DFT results

orthorhombic ZnP₂ (space group Pna2₁, No. 33), at p = 20 GPa; DFT-r2SCAN; atomic volume: 16.5 Å³/atom; vs experiment: ZnP2 (P43212) at ambient pressure: volume 19.82 Å³/atom (diffraction)
HfLi4Zn (space group F-43m); DFT (LDA); electronic density of states near the Fermi level (within about 0.2 eV): 0.387 states/eV per atom
tetragonal Ti₂CrN₃ (space group I4/mmm, No. 139); DFT (LDA); magnetic moment per atom: 0.30 μB/atom
rock-salt InP (space group Fm-3m); DFT-HSE06; atomic volume: 20.5 Å³/atom; vs experiment: InP (F-43m): volume 25.41 Å³/atom (diffraction)